With PBE, we obtain for CoNiCu (space group P3m1, no. 156) (-3% axial strain along [1-100] at fixed cross-section) a DOS within ~0.2 eV of E_F of 1.077 states/eV per atom, an average electron speed at the Fermi level of 2.998 10⁵ m/s, a spin polarization ratio near the Fermi energy of -68.15 %, a largest atomic spin magnetic moment of 1.616 Bohr magnetons, a strain energy of 10.47 meV per atom and an applied uniaxial stress (σ > 0 for tension) of -10.49 GPa.
Calculations on Nb2AlCN2 (space group I4mm) with r²SCAN yield a ρ_calc of 6.811 g/cm^3, an average nearest-neighbor distance of 2.100 Å, a cell length a of 3.057 Å, a cell parameter along the c axis of 13.19 Å and an average Al-site bond length (6 nearest neighbors) of 2.120 Å.
Calculations on periclase (MgO) (under an applied pressure of 10 GPa) with GW (G₀W₀@PBE) yield a calculated band-gap energy of 7.9 eV. In the lab, MgO (rock salt, Fm-3m) at ambient pressure shows a band gap of 7.83 eV.
With PBEsol+D3(BJ), we obtain for Ga3NP2 (space group P3m1, no. 156) a V/N of 17 A^3/atom.
With PBEsol, we obtain for TaNb5N6 (space group P-62m, no. 189) (biaxially strained by -0.8% in the (0001) plane) an ε_⊥ (normal to the (0001) plane) of 0.453 %.
Calculations on tetragonal zircon BiVO4 (under an applied pressure of 9 GPa) with HSE06 yield a calculated band-gap energy of 3.3 eV.
Calculations on corundum-type Ti2O3 (space group R-3c) (+0.5% biaxial strain in the (10-10) plane) with MACE-MPA-0 (machine-learned potential) yield a strain energy of 0.335 meV per atom and a ⟨σ_∥⟩ (tension positive) of 1.030 GPa.
With GFN1-xTB (tight binding), we obtain for w-BN (space group P63mc) (+1% biaxial strain in the (10-10) plane) (remark: without LO-TO splitting) a highest-frequency Γ mode without LO–TO splitting of 1023 cm-1. In experiments on unstrained BN (hexagonal, AA' stacking, P63/mmc), the highest zone-centre phonon is 1367 cm⁻¹ (infrared spectroscopy).
Calculations on TiPtGe (space group F-43m, no. 216) (keeping the HfPtGe lattice) with HSE06 yield a calculated band-gap energy of 1.4 eV.
With GW (G₀W₀@PBE), we obtain for cubic Ba2BiTaO6 a calculated band-gap energy of 3.6 eV. Experimentally, Ba2BiTaO6 (R-3) has a band gap of 3.2 eV (film, 40 nm, optical absorption).
Calculations on TaPbS2 (space group P63/mmc) with LDA yield a bulk modulus B_0 of 88 GPa.
With MACE-MPA-0 (machine-learned potential), we obtain for KF (space group Fm-3m, no. 225) (biaxially strained by +2.4% in the (001) plane) a strain energy of 4.593 meV per atom and a ⟨σ_∥⟩ (tension positive) of 1.444 GPa.
Calculations on BaHgO2 (space group R-3m) with HSE06@PBE yield a calculated band-gap energy of 4.0 eV.
With LDA, we obtain for InGaAlAs3 (space group P3m1) a V/N of 24 A^3/atom.
Calculations on ZnCr2S4 (space group Fd-3m, no. 227) (keeping the CdCr2S4 lattice) with r2SCAN+rVV10 yield a net spin moment of 0.9 μB per atom. As measured, unstrained ZnCr2S4 (Fd-3m) has a saturation moment per atom of 0.8571 μB (single crystal, in a saturating field, 1.5 K, pulsed-field magnetisation).
With PET-MAD-S 1.6 (machine-learned potential), we obtain for GaAl2N3 (space group P3m1) (P3m1 order with 17% unlike pairs) a formation energy from the elements of -1.3 eV atom⁻¹.
Calculations on FeB2 (space group P6/mmm, no. 191) (uniaxial strain ε = -1.2% along [0001]) with CHGNet 0.3.0 (machine-learned potential) yield a strain energy of 0.678 meV per atom and an applied uniaxial stress (σ > 0 for tension) of -2.071 GPa.
With LDA, we obtain for a sheet of IrMoSe4 a net spin moment of 0.1 μB per atom.
With SevenNet-l3i5 (machine-learned potential), we obtain for Pd3Bi2S2 (space group R-3m, no. 166) a formation energy from the elements of -0.3 eV atom⁻¹.
Calculations on GdPd2P2 (space group I4/mmm, no. 139) with r²SCAN yield a net spin moment of 1.4 μB per atom.
Calculations on SrPbZr2O6 (space group I-42m, no. 121) (biaxially strained by -1.5% in the (001) plane) with PBEsol (remark: without LO-TO splitting) yield a highest-frequency Γ mode without LO–TO splitting of 800 cm-1.
Calculations on C15 MgZn2 (space group Fd-3m, no. 227) with r²SCAN yield a formation energy from the elements of -0.2 eV atom⁻¹. Experimentally, MgZn2 (ε) has a formation enthalpy of -32.7 kJ/mol.
Calculations on PdCrO2 (space group C2/m, no. 12) (uniaxial strain ε = -1.5% along [010]) with revPBE yield a DOS within ~0.4 eV of E_F of 0.276 states/eV per atom and a largest atomic spin magnetic moment of 2.550 Bohr magnetons. In experiments on unstrained PdCrO2 (delafossite, R-3m), the ordered moment is 2.2 μB (single crystal, for Cr, 2 K, single-crystal neutron diffraction).
Calculations on CuGaBr4 (space group C2/m, no. 12) (uniaxial strain ε = +0.5% along [010]) with LDA yield a V/N of 23 A^3/atom.